First-principles data

| compound | space group | system | lab value | functional | remark | result |
|---|---|---|---|---|---|---|
| Al$_3$B$_2$P$_3$As$_2$ | R3m | +0.75% biaxial strain in the (0001) plane | - | PBEsol | - | calculated E$_{gap}$ 0.46 eV |
| TlGaSSe | C2/m | -3% uniaxial strain along [100] | - | DD-r2SCANH | - | calculated minimum vertical band gap 1.568 eV |
| Au$_2$Ca$_2$BiSb | P$\bar{4}$m2 | - | - | PET-MAD-S 1.6 (machine-learned potential) | - | largest normal-mode wavenumber at the simulation cell's Brillouin-zone center 203.0 cm^-1; formation energy referenced to the F$\bar{4}$3m phases of AuCaBi and AuCaSb 1.455 meV per atom |
| Y$_3$ZnNiCuAl$_3$ | P$\bar{6}$ | - | - | PBEsol | - | calculated E$_{gap}$ 0.00 eV |
| BaSrMn2Sn2Sb2 | Amm2 | - | - | HSE06 | - | volume per atom 30.1 A^3/atom |
| CaO$_2$ | Pna2$_1$ | -3% biaxial strain in the (001) plane, other dimensions held | - | r2SCAN | without LO-TO splitting | maximum zone-center phonon frequency (no LO-TO splitting) 914 cm^-1 |
| In$_4$Se$_2$S | R$\bar{3}$m | at 1.5 GPa | - | rVV10 | - | D(E) averaged from about 0.2 eV below to about 0.2 eV above E$_F$ 0.432 states/eV per atom |
| Hf$_2$PbGeO$_8$ | Cmm2 | - | - | r2SCAN | - | density 8.774 g/cm³; average nearest-neighbor distance 1.984 Å; cell parameter a 6.733 Å; cell length b 6.744 Å; lattice parameter c 6.375 Å; mean distance between the lead site and the 6 closest atoms 2.165 Å |
| Mo$_2$S$_2$SeTe | Cm | - | - | r2SCAN+D3(BJ) | - | cell parameter a 13.05 Å; cell length b 3.292 Å; lattice parameter c 5.691 Å; density 6.345 g/cm³; average nearest-neighbor distance 2.478 Å; cell angle beta (conventional cell) 98.08 ° |
| two-layer pseudowollastonite (CaSiO$_3$) | C2/c | - | volume = 13.27 Å³/atom (diffraction) | PBEsol | - | volume per atom 13.1 A^3/atom |
| PtNi$_2$Ge$_4$ | R$\bar{3}$m | - | - | r2SCAN+rVV10 | - | volume per atom 15.1 A^3/atom |
| Pt$_2$Se$_3$Te | P3m1 | at 1 GPa | - | r2SCAN+rVV10 | - | calculated E$_{gap}$ 0.00 eV |